DFT results

Q: What does DFT-HSE06 give for C1 Li2 N2 (I4/mmm) (-1.5% biaxial strain in the (001) plane)?
A: The calculated lowest direct bandgap is 4.982 eV.

Q: What does GW (G0W0 from PBE) give for 3C-SiC (F-43m)?
A: The calculated lowest direct bandgap is 5.610 eV.
As measured, it has a smallest direct gap of 6.0 eV (cubic, 300 K).

Q: What does DFT (LDA) give for vacancy-ordered double perovskite Cs<sub>2</sub>TeI<sub>6</sub> (at 0.5 GPa)?
A: The calculated lowest direct bandgap is 1.224 eV.

Q: What does DFT-PBE give for S1 Ti1 (P-6m2)?
A: The volume per atom is 14.9 Å³ per atom.
In the lab, S1 Ti1 (R-3m) shows a volume of 14.86 Å³/atom (diffraction).

Task: estimate the DFT (LDA) result for Ga2 S1 Se1 (R3m).
Answer: formation energy -0.66 eV atom⁻¹

Task: estimate the PET-OMat-S (machine-learned potential) result for C2 Nb1 Si1 (P6<sub>3</sub>mc) (remark: without LO-TO splitting).
Answer: maximum zone-center phonon frequency (no LO-TO splitting) 708 cm⁻¹

Task: estimate the DFT-r2SCAN result for Ga1 La1 Ru1 (P4/nmm).
Answer: in-plane ρλ product 37.45 10⁻¹⁶ Ω m², c-axis resistivity–mean free path product 41.40 10⁻¹⁶ Ω m² and Hill-averaged Poisson ratio 0.311

Q: What does vdW-DF-cx give for C2 Si1 Ti1 (P-4m2)?
A: The effective mass of electrons is 0.45 m0.

Task: estimate the PW91 result for B1 CaS (at 3 GPa).
Answer: effective mass of electrons 0.40 m0

Q: What does DFT-PBEsol give for C16 Zr<sub>2</sub>Ni (I4/mcm) (on the lattice of Zr2Si)?
A: The c-axis resistivity–mean free path product is 14.14 10⁻¹⁶ Ω m².

Q: What does DFT-PBEsol give for Nb1 W3 (Fm-3m)?
A: The calculated band gap is 0.00 eV.

Q: What does DFT-r2SCAN give for NbCu (P63/mmc) (remark: doubtful)?
A: The N(E) within ~0.2 eV of E<sub>F</sub> is 0.520 states/eV per atom and the average electron speed at the Fermi level is 2.998 10⁵ m/s.

Task: estimate the DFT-PBEsol result for Cu2 Pt1 Rh1 (P4/mmm).
Answer: volume per atom 12.9 Å³ per atom

Q: What does DFT-PBEsol give for Cr1 W3 (Fm-3m)?
A: The density ρ is 17.07 g/cm^3, the mean nearest-neighbour (NN) spacing is 2.672 Å, the a-axis length is 6.170 Å, the avg. distance from Cr to its 8 NNs is 2.672 Å and the avg. distance from W to its 8 NNs is 2.672 Å.

Task: estimate the DFT-PBEsol result for Al1 Mo1 Ta1 W1 (F-43m).
Answer: elastic stiffness coefficient c<sub>44</sub> 103.4 GPa, intraband plasma frequency ω<sub>p</sub> (isotropic average) 5.551 eV, (ρλ)_avg over directions 6.735 10⁻¹⁶ Ω m² and Hill-averaged Poisson ratio 0.416

Q: What does PET-OMAD-S (machine-learned potential) give for H3 K1 Mg1 (Pm-3m)?
A: The Voigt–Reuss–Hill shear modulus is 31.84 GPa, the E<sub>Hill</sub> is 73.52 GPa, the elastic stiffness coefficient c<sub>11</sub> is 71.94 GPa, the elastic stiffness coefficient c<sub>12</sub> is 17.23 GPa, the elastic stiffness coefficient c<sub>44</sub> is 35.24 GPa and the Hill-averaged Poisson ratio is 0.154.